{"compound": "hexagonal La2O2S", "system": "(0001) biaxial strain, ε = +4.5%", "method": "PET-OMAD-S+D3(BJ) (machine-learned potential)", "mean atomic volume [Å3/atom]": 20.0, "measured": "unstrained La2O2S (P-3m1): volume 19.70 Å³/atom (diffraction)"}
{"compound": "hafnium zirconium nitride (HfZr2N3)", "space_group": "P-3m1", "method": "PBE", "mean atomic volume [Å3/atom]": 12.0}
{"compound": "beryllium tungsten oxide (BeWO4)", "space_group": "F-43m", "method": "SCAN", "mean atomic volume [Å3/atom]": 19.8}
{"compound": "Ti2CGe MAX phase", "space_group": "P63/mmc", "system": "at 12 GPa", "method": "r²SCAN", "mean atomic volume [Å3/atom]": 12.5}
{"compound": "B2 MgAg", "system": "pressure: 15 GPa", "method": "EAM (force field)", "mean atomic volume [Å3/atom]": 17.0, "measured": "MgAg (Pm-3m) at ambient pressure: volume 17.64 Å³/atom (diffraction)"}
{"compound": "Al2 As1 Ga1 P2", "space_group": "I-4m2", "method": "PET-OMAD-S (machine-learned potential)", "mean atomic volume [Å3/atom]": 21.1}
{"compound": "zinc-blende CdSe", "space_group": "F-43m", "method": "PBE", "mean atomic volume [Å3/atom]": 29.8, "measured": "CdSe (P63mc): volume 28.05 Å³/atom (diffraction)"}
{"compound": "rocksalt SrS", "space_group": "Fm-3m", "method": "revPBE", "mean atomic volume [Å3/atom]": 28.6, "measured": "volume 27.27 Å³/atom (diffraction)"}
{"compound": "fcc Cu", "method": "r²SCAN", "mean atomic volume [Å3/atom]": 11.4, "measured": "volume 11.81 Å³/atom (diffraction)"}
{"compound": "magnesium lead selenide (Mg3PbSe4)", "space_group": "P-43m", "method": "PET-OMat-S+D3(BJ) (machine-learned potential)", "mean atomic volume [Å3/atom]": 29.0}
{"compound": "W-Ta-Pt compound WTa2Pt", "space_group": "P4/mmm", "method": "PET-OMat-S (machine-learned potential)", "mean atomic volume [Å3/atom]": 17.0}
{"compound": "cubic perovskite CsHgF3", "space_group": "Pm-3m", "system": "at 5 GPa", "method": "PET-OMAD-S (machine-learned potential)", "mean atomic volume [Å3/atom]": 17.7, "measured": "CsHgF3 (Pm-3m) at ambient pressure: volume 19.09 Å³/atom (diffraction)"}
{"compound": "HfZrCN", "space_group": "P4/mmm", "method": "r²SCAN", "mean atomic volume [Å3/atom]": 12.3}
{"compound": "antiperovskite Sc3SnC", "method": "LDA", "mean atomic volume [Å3/atom]": 17.5}
{"compound": "ordered Sn0.5Si0.5O2", "space_group": "I-4", "system": "uniaxial [001] strain of -3.6%", "method": "PBEsol", "mean atomic volume [Å3/atom]": 17.7}
{"compound": "cubic SrCl2", "method": "LDA", "mean atomic volume [Å3/atom]": 26.2, "measured": "volume 28.23 Å³/atom (diffraction)"}
{"compound": "tetragonal LaC2", "space_group": "I4/mmm", "system": "at 8 GPa", "method": "PBE", "mean atomic volume [Å3/atom]": 15.8, "measured": "LaC2 (I4/mmm) at ambient pressure: volume 16.95 Å³/atom (diffraction)"}
{"compound": "Br1 K1 O3", "space_group": "R3m", "method": "r²SCAN", "mean atomic volume [Å3/atom]": 16.8, "measured": "volume 16.95 Å³/atom (diffraction)"}
{"compound": "K4TeSe", "space_group": "P4/mmm", "method": "r²SCAN", "mean atomic volume [Å3/atom]": 41.6}
{"compound": "lanthanum telluride (LaTe)", "space_group": "P6_3/mmc", "method": "LDA", "mean atomic volume [Å3/atom]": 32.7, "measured": "LaTe (Fm-3m): volume 33.22 Å³/atom (diffraction)"}
{"compound": "indium gallium nitride (In2GaN3)", "space_group": "P-3m1", "method": "PET-OMat-S (machine-learned potential)", "mean atomic volume [Å3/atom]": 12.0}
{"compound": "Y-Ga compound YGa2", "space_group": "P6/mmm", "system": "(11-20) biaxial strain, ε = -0.75%", "method": "PBEsol", "mean atomic volume [Å3/atom]": 20.0, "measured": "unstrained YGa2 (P6/mmm): volume 21.05 Å³/atom (diffraction)"}
{"compound": "ordered Sn0.25Si0.75", "space_group": "P-4m2", "method": "optB88-vdW", "mean atomic volume [Å3/atom]": 24.5}
{"compound": "Ta", "space_group": "Im-3m", "system": "(001) biaxial strain, ε = +3%", "method": "spline MEAM (force field)", "mean atomic volume [Å3/atom]": 18.8, "measured": "unstrained Ta (Im-3m): volume 18.01 Å³/atom (diffraction)"}
{"compound": "Pb2MgWO6", "space_group": "Fm-3m", "method": "vdW-DF2", "mean atomic volume [Å3/atom]": 13.8, "measured": "Pb2MgWO6 (Pnma): volume 12.90 Å³/atom (diffraction)"}
{"compound": "rock-salt RbBr", "space_group": "Fm-3m", "method": "r²SCAN", "mean atomic volume [Å3/atom]": 41.5, "measured": "volume 40.65 Å³/atom (diffraction)"}
{"compound": "C1 N2 Ti2 V1", "space_group": "P3m1", "method": "PET-MAD-S 1.6 (machine-learned potential)", "mean atomic volume [Å3/atom]": 9.4}
{"compound": "palladium bismuth selenide (PdBiSe)", "space_group": "P2_13", "method": "AM05", "mean atomic volume [Å3/atom]": 22.6}
{"compound": "Al1 B1 N2", "space_group": "R3m", "system": "(11-20) biaxial strain, ε = -2%", "method": "PBE", "mean atomic volume [Å3/atom]": 8.2}
{"compound": "beta-Sn", "space_group": "I4_1/amd", "system": "pressure: 2 GPa", "method": "GFN1-xTB (tight binding)", "mean atomic volume [Å3/atom]": 21.8, "measured": "Sn (I41/amd) at ambient pressure: volume 27.05 Å³/atom (diffraction)"}
{"compound": "fluorite-type AuGa2", "system": "(001) biaxial strain, ε = +3%", "method": "vdW-DF-C09", "mean atomic volume [Å3/atom]": 19.8, "measured": "unstrained AuGa2 (Fm-3m): volume 18.57 Å³/atom (diffraction)"}
{"compound": "W", "space_group": "Im-3m", "system": "(111) biaxial strain, ε = +2%", "method": "MACE-MPA-0 (machine-learned potential)", "mean atomic volume [Å3/atom]": 16.4, "measured": "unstrained W (Im-3m): volume 15.85 Å³/atom (diffraction)"}